{"compound": "InF3 (indium(III) fluoride)", "space_group": "#225", "method": "SevenNet-l3i5 (machine-learned potential)", "mean atomic volume [A^3/atom]": 10, "expt.": "InF3 (R-3c): volume 15.19 Å³/atom (diffraction)"}
{"compound": "Fe6Co6PtNi", "space_group": "#99", "system": "(100)-plane biaxial strain: -0.5%", "method": "PBE", "c [Å]": 20.19, "calculated density [g/cc]": 9.507, "⟨d_NN⟩ [Å]": 2.452, "shortest Ni nearest-neighbour distance [Å]": 2.463, "longest Ni bond length in the first coordination shell [Å]": 2.471, "strain perpendicular to the (100) plane [%]": 0.690}
{"compound": "C3Si2", "space_group": "#160", "method": "r2SCAN", "calculated energy band gap [eV]": 0.5}
{"compound": "ordered Hf0.25Zr0.75S2", "space_group": "#38", "method": "SevenNet-l3i5 (machine-learned potential)", "remark": "without LO-TO splitting", "ω_max(Γ) [cm⁻¹]": 359}
{"compound": "Pd (palladium)", "system": "(001)-plane biaxial strain: -3%", "method": "MACE-MPA-0 (machine-learned potential)", "mean atomic volume [A^3/atom]": 15, "expt.": "unstrained Pd (Fm-3m): volume 14.75 Å³/atom (diffraction)"}
{"compound": "Sr2TiSnO6", "space_group": "#83", "system": "-2.25% equibiaxial strain in (110), other strain components zero", "method": "PBE", "⟨d_NN⟩ [Å]": 2.090, "shortest Ti nearest-neighbour distance [Å]": 1.926, "longest Ti bond length in the first coordination shell [Å]": 1.991}
{"compound": "rutile-type zirconium dioxide", "method": "PET-OMat-S+D3(BJ) (machine-learned potential)", "mean atomic volume [A^3/atom]": 13, "expt.": "ZrO2 (P21/c): volume 11.74 Å³/atom (diffraction)"}
{"compound": "HfTiNbN3", "space_group": "P3m1", "method": "PET-OMAD-S (machine-learned potential)", "bulk modulus B_0 [GPa]": 276}
{"compound": "antiperovskite Na3OCl", "system": "(111)-plane biaxial strain: +1%", "method": "PBEsol", "remark": "without LO-TO splitting", "ω_max(Γ) [cm⁻¹]": 400}
{"compound": "Sc2ZnSiO6", "space_group": "#187", "method": "PBEsol", "mean atomic volume [A^3/atom]": 11}
{"compound": "WTe2 (tungsten telluride)", "system": "free-standing 2D crystal", "method": "PBE", "calculated minimum direct energy gap [eV]": 1.196}
{"compound": "ordered Ge0.2Sn0.8C", "space_group": "#160", "method": "LDA", "mean atomic volume [A^3/atom]": 15}
{"compound": "ordered AlP0.5As0.5", "space_group": "#115", "system": "lattice fixed to that of Ga2PAs", "method": "PBE", "bulk modulus B_0 [GPa]": 71}
{"compound": "Si2CO6", "space_group": "#5", "system": "under uniaxial strain of +2% in the [010] direction", "method": "PBE", "mean atomic volume [A^3/atom]": 11}
{"compound": "RuIr3Sn4", "space_group": "#146", "method": "PET-OMat-S (machine-learned potential)", "formation enthalpy [eV atom⁻¹]": -0.1}
{"compound": "VSe2 (vanadium diselenide)", "space_group": "#160", "system": "lattice fixed to that of NbSe2", "method": "PBE+D3(BJ)", "electronic density of states near the Fermi level (within about 0.2 eV) [states/eV per atom]": 0.368, "mean magnitude of the group velocity on the Fermi surface [10⁵ m/s]": 1.811, "spin polarisation near the Fermi level [%]": -56.15, "maximum spin magnetic moment on a single atom [Bohr magnetons]": 0.934}